Simulation summary

With GFN1-xTB (tight binding), we obtain for rhombohedral PtCo3Si4 (R3) a volume of 12.6 Å³ per atom.

Calculations on rhombohedral HfTaC2 (R-3m) with PBE yield a volume of 11.8 Å³ per atom.

Calculations on orthorhombic ordered YGa0.5Al0.5N2 (Imma) (46% unlike-species pairs, Imma ordering) with PBEsol yield a volume of 11.6 Å³ per atom.

Calculations on calcite-type FeBO3 with PBEsol (remark: not the ground state) yield a volume of 9.0 Å³ per atom. In the lab, FeBO3 (R-3c) shows a volume of 8.95 Å³/atom (diffraction).

With PET-MAD-S 1.6 (machine-learned potential), we obtain for rhombohedral ordered Cd0.5Hg0.5S (R3m) (ε_[11-20] = -0.5%, uniaxial) a volume of 25.7 Å³ per atom.

With PET-MAD-S 1.6 (machine-learned potential), we obtain for CdSnP2 (P3m1) (+0.5% uniaxial strain along [11-20]) a volume of 25.8 Å³ per atom.

Calculations on tetragonal Be12Co (I4/mmm) (-1% (001) biaxial strain) with WC yield a volume of 7.6 Å³ per atom.

With PBE, we obtain for tetragonal PbZrO2Se (P4/mmm) (10 GPa) (remark: doubtful: the cell may not be fully relaxed) a volume of 17.6 Å³ per atom.

With rVV10, we obtain for rhombohedral Sb2SSeTe (R3m) (+0.75% (0001) biaxial strain) a volume of 29.0 Å³ per atom.

Calculations on rhombohedral ordered HgS0.8Se0.2 (R3m) with PET-MAD-S 1.6 (machine-learned potential) yield a volume of 26.9 Å³ per atom.

With PBEsol, we obtain for tetragonal ordered Ba0.5Ca0.5TiO3 (P4/mmm) a volume of 12.0 Å³ per atom.

Calculations on tetragonal Nb2CN (P4/mmm) with PBEsol yield a volume of 10.7 Å³ per atom.